{"formula": "Sr3LaFeO6", "sg": "R-3c", "xc": "PBE+U", "largest local magnetic moment (spin contribution) [μB]": 4.220}
{"formula": "AgNiAsO4", "sg": "Cmcm", "xc": "r2SCAN", "largest local magnetic moment (spin contribution) [μB]": 1.720}
{"formula": "GdRhAgIn3", "sg": "Pmma", "xc": "PBE+U", "largest local magnetic moment (spin contribution) [μB]": 6.950}
{"formula": "cubic SrMnO3", "observed": "ordered moment = 2.6 μB (for Mn, 77 K, neutron diffraction)", "xc": "LDA", "remark": "not the ground state", "largest local magnetic moment (spin contribution) [μB]": 2.434}
{"formula": "MnFeGaO4", "sg": "Imma", "xc": "r2SCAN", "largest local magnetic moment (spin contribution) [μB]": 4.390}
{"formula": "CsMnAlF6", "sg": "Imma", "xc": "PBE+U", "largest local magnetic moment (spin contribution) [μB]": 4.680}
{"formula": "LiAgNi2O4", "sg": "P63/mmc", "xc": "PBE+U", "largest local magnetic moment (spin contribution) [μB]": 1.470}
{"formula": "PdNiAg2", "sg": "Pmmm", "case": "+0.8% biaxial strain in the (010) plane", "xc": "PBE", "largest local magnetic moment (spin contribution) [μB]": 0.443, "E_strain [meV atom⁻¹]": 0.615, "half-trace of the in-plane stress tensor (compression negative) [GPa]": 0.728}
{"formula": "MnZnTe2", "sg": "R3m", "xc": "PBEsol", "remark": "not the ground state", "largest local magnetic moment (spin contribution) [μB]": 4.119, "ΔE (vs. P-3m1 phase) [meV atom⁻¹]": -86.87}
{"formula": "Mn3FeNi3O8", "sg": "C2/m", "xc": "r2SCAN", "largest local magnetic moment (spin contribution) [μB]": 4.430}
{"formula": "MnNiSb6", "sg": "C2/m", "xc": "PBE", "largest local magnetic moment (spin contribution) [μB]": 2.100}
{"formula": "Mn2Cu3Ni3", "sg": "P4mm", "case": "in the Mn2Pt3Ni3 lattice", "xc": "LDA", "largest local magnetic moment (spin contribution) [μB]": 3.524}
{"formula": "hexagonal Gd2O3", "sg": "P-3m1", "xc": "HSE03", "largest local magnetic moment (spin contribution) [μB]": 6.847}
{"formula": "Na2CuCrF6", "sg": "Pnnm", "xc": "r2SCAN", "largest local magnetic moment (spin contribution) [μB]": 2.880}
{"formula": "Fe12Ni8B6Sn3", "sg": "Fm-3m", "xc": "PBE", "largest local magnetic moment (spin contribution) [μB]": 1.960}
{"formula": "K2NiVF8", "sg": "P2/c", "xc": "PBE+U", "largest local magnetic moment (spin contribution) [μB]": 1.840}
{"formula": "MnCo3PbGa3", "sg": "R3", "case": "+2% biaxial strain parallel to (0001), zero out-of-plane strain", "xc": "PW91", "largest local magnetic moment (spin contribution) [μB]": 3.142}
{"formula": "Ru3Ge", "sg": "Pm-3m", "xc": "BLYP", "remark": "doubtful", "largest local magnetic moment (spin contribution) [μB]": 0.258}
{"formula": "CuCr2O3", "sg": "C2/m", "xc": "PBEsol", "largest local magnetic moment (spin contribution) [μB]": 3.275}
{"formula": "inverse Heusler Mn2CoAl", "sg": "F-43m", "xc": "PBE0", "remark": "doubtful", "largest local magnetic moment (spin contribution) [μB]": 3.718}
{"formula": "WReTe4", "sg": "P-6m2", "case": "0.5 GPa", "xc": "HSE06", "largest local magnetic moment (spin contribution) [μB]": 0.956}
{"formula": "Li2FeO3", "sg": "Cmc21", "case": "-1% biaxial strain in the (100) plane", "xc": "LDA+U", "largest local magnetic moment (spin contribution) [μB]": 3.317}
{"formula": "GdCuW2O8", "sg": "P-1", "xc": "PBE+U", "largest local magnetic moment (spin contribution) [μB]": 6.840}
{"formula": "Ba2LaRuO6", "sg": "C2/m", "observed": "ordered moment = 1.96 μB (for Ru, give or take 0.1, by neutron diffraction)", "xc": "r2SCAN", "largest local magnetic moment (spin contribution) [μB]": 2.099, "ΔE (vs. P-1 phase) [meV atom⁻¹]": -0.01}